| formula | space group | case | functional | result | experiment |
|---|---|---|---|---|---|
| YIr3 | Pm-3m | - | r²SCAN | density 16.88 g/cm^3; E_coh per atom 6.81 eV per atom; DOS at E_F 1.01 per eV per atom | - |
| Fe3Co | P-6m2 | - | r²SCAN | volume per atom 11.8 Å³ per atom | - |
| Ti3C2N | Immm | - | r²SCAN | bulk modulus 276 GPa | - |
| disodium selenide | P63/mmc | - | diffusion Monte Carlo on cohesion (with LDA's fixed nodes, against r2SCAN) | diffusion Monte Carlo correction to the cohesive energy 0.05 eV per atom | - |
| MgCl6(010) surface | P-1 | - | r²SCAN | surface formation energy 0.03 J/m2 | - |
| LiH3As2O7 | P-1 | - | r²SCAN | magnetic moment 0.00 μB per atom | - |
| AsTeBr | C2/m | - | diffusion Monte Carlo on cohesion (with LDA's fixed nodes) | cohesive energy E_coh from diffusion quantum Monte Carlo 2.415 eV per atom | - |
| InSbTe3 | R3m | - | HSE | calculated minimum direct band gap 0.87 eV | - |
| Hf3SnO8 | P2 | - | HSE | E_f -3.12 eV per atom | - |
| PdIn2 | Fm-3m | (111) surface | r²SCAN | electron work function 4.16 eV | - |
| TlAuS2 | P4/mbm | - | HSE | calculated energy gap 0.78 eV | - |
| diamond cubic elemental silicon | - | - | HSE | modulus of elasticity (HSE06) 167 GPa; shear modulus 68.7 GPa; HSE06 bulk modulus 98 GPa; Poisson ratio ν of the polycrystalline aggregate 0.216 | Young's modulus = 160 GPa (roughly), shear modulus = 66.6 GPa (isotropic aggregate from single-crystal elastic constants), bulk modulus = 99 GPa (experimental reference value) |
| lithium borocarbide | P63/mmc | - | r²SCAN | bulk modulus 159 GPa | - |
| Ho3Pd4Ge4 | Immm | - | r²SCAN | E_f -0.96 eV per atom | - |
| Li2SbS3(01-1) surface | P-1 | - | r²SCAN | surface formation energy 0.24 J/m2 | - |
| ZrWN2 | Pnma | - | r²SCAN | shear modulus 159 GPa; tensile modulus 405 GPa | - |
| La3Ni2Ge2 | Pbcm | - | GGA-PBEsol | magnetic moment 0.00 μB per atom | - |
| NaBa4B3N6 | Im-3m | - | HSE | calculated minimum direct band gap 3.73 eV | - |
| FeCo5Ge3 | P63/mcm | - | r²SCAN | density 9.01 g/cm^3; formation energy with respect to competing phases 145 meV/atom; E_coh per atom 4.43 eV per atom; DOS at E_F 0.48 per eV per atom | - |
| ThNi2In2 | P21/m | - | r²SCAN | E_f -0.39 eV per atom | - |
| 2H-TaSe2 | P63/mmc | (0001) surface | r2SCAN+rVV10 | surface formation energy 0.19 J/m2 | - |
| La2IrO6 | P21/c | double counting: following, kelvin: 600 | r2SCAN+DMFT at 600 K, paramagnetic | DMFT long-time local moment along one axis in the paramagnetic state, maximum over sites 1.90 Bohr magnetons | - |
| SrNbO3(001) surface | Pnma | - | r²SCAN | electron work function 2.74 eV | - |
| ordered CdTe0.2S0.8 | I-4m2 | - | HSE | calculated minimum direct band gap 1.39 eV | CdTe0.2S0.8 (alloy, wurtzite, P63mc): optical gap = 2.0 eV (film, direct allowed transition, optical transmission) |